Computed values

Formula & Space group & Case & Method & Remark & Result & measured \\
\hline
cubic antiperovskite Sr3SnO & - & - & revPBE0 & - & V/N 27.8 Å^3/atom & - \\
LiIrTe2 & P-3m1 & - & r2SCAN & doubtful: two programs disagree under PBEsol & lattice parameter c 6.014 angstrom & - \\
tetragonal CrPt5 & No. 123 & - & PBEsol & - & magnetization M 0.07 μB/atom & - \\
monoclinic SrAuO2 & No. 12 & - & PBEsol & - & polycrystalline shear modulus in the Voigt-Reuss-Hill approximation 34.48 GPa; Hill-averaged Young's modulus 91.94 GPa; νH 0.333; polycrystalline longitudinal sound velocity 4.040 km/s; isotropic aggregate VS 2.021 km/s & - \\
monoclinic Cu2CdSiSSe3 & No. 8 & uniaxial strain ε = -0.8% along [100] & HSE06 & without LO-TO splitting & highest optical phonon frequency at Γ 480 cm-1 & - \\
rhombohedral Cd4MgSTe4 & No. 160 & - & PBEsol+D3(BJ) & doubtful: it includes the strain energy of another functional's geometry & formation energy per atom -0.40 eV atom⁻¹ & - \\
tetragonal Sr2AuAg & No. 123 & - & LDA & - & calculated bandgap energy 0.00 eV & - \\
tetragonal RuSn2 & No. 140 & - & HSE06 & - & electronic density of states near the Fermi level (within about 0.4 eV) 0.434 states/eV per atom & - \\
tetragonal Mg3ZnO4 & No. 139 & - & LDA & doubtful: it includes the strain energy of another functional's geometry & formation energy per atom -2.71 eV atom⁻¹ & - \\
rhombohedral Sb4Se3 & No. 166 & uniaxial strain ε = -2% along [1-100] & optPBE-vdW & - & softest optical mode frequency at q = 0 (negative if unstable) 25.33 cm-1 & - \\
tetragonal CaYPt2 & No. 123 & uniaxial strain ε = -0.75% along [001] & PET-OMat-S (machine-learned potential) & - & elastic strain energy 0.290 meV per atom; σ_uniaxial (tensile > 0) -0.563 GPa & - \\
rhombohedral Cd2Hg2ZnSe5 & No. 160 & - & PET-OMat-S (machine-learned potential) & - & V/N 29.0 Å^3/atom & - \\
orthorhombic CrAu5 & No. 65 & -1.5% equibiaxial strain in (001) & r2SCAN & - & V/N 17.1 Å^3/atom & - \\
CuInSiTe4 & I-4 & - & SevenNet-0 (machine-learned potential) & - & formation energy per atom -0.19 eV atom⁻¹ & - \\
rhombohedral IrPt & No. 166 & lattice parameters set to IrRh values & r2SCAN & - & avg. NN distance rNN 2.705 angstrom; mean bond length between the Pt site and its 12 nearest neighbours 2.707 angstrom & - \\
cubic SrCaAgP & No. 216 & - & r²SCAN0 & - & calculated minimum direct band gap 1.151 eV & - \\
MgZn2S3 & P3m1 & at 2 GPa & r2SCAN & - & lattice constant a 3.834 angstrom; lattice parameter c 9.423 angstrom; volumetric mass density 3.478 g/cm³; avg. NN distance rNN 2.329 angstrom; distance from magnesium to the closest atom in its first coordination shell 2.379 angstrom; maximum distance from Mg to its first-shell neighbors 2.424 angstrom & - \\
Cd2Hg2ZnS5 & R3m & +1.5% biaxial strain in the (0001) plane, other dimensions held & r2SCAN & - & softest optical mode frequency at q = 0 (negative if unstable) 20.80 cm-1 & - \\
LiO & P42/mnm & - & DD-RSH-CAM & - & calculated minimum direct band gap 9.159 eV & LiO (P63/mmc): optical gap 3.0 eV (powder, 295 K, UV/Vis diffuse reflectance) \\
trigonal ZrSn2Te6 & No. 162 & - & rVV10 & - & volumetric mass density 6.097 g/cm³; avg. NN distance rNN 2.976 angstrom; lattice constant a 7.533 angstrom; lattice parameter c 6.065 angstrom; mean bond length between the Sn site and its 6 nearest neighbours 3.096 angstrom & - \\
Ba2PtAu & Amm2 & at 6 GPa & N12 & - & electronic density of states near the Fermi level (within about 0.2 eV) 0.539 states/eV per atom; mean Fermi velocity ⟨vF⟩ 5.377 10⁵ m/s & - \\
Y3Cd2Ag & P4/mmm & - & PBEsol & - & ρλ perpendicular to the c-axis 14.11 10⁻¹⁶ Ω m²; ρλ product along [001] 17.27 10⁻¹⁶ Ω m²; νH 0.313; polycrystalline longitudinal sound velocity 3.939 km/s; isotropic aggregate VS 2.054 km/s; elastic-constant Debye temperature TD 235.9 K & - \\
cubic Rb2KIrO6 & No. 225 & - & r2SCAN & - & V/N 17.4 Å^3/atom & - \\
BeZn3TeS3 & R3m & - & HSE12 & - & calculated bandgap energy 2.80 eV & - \\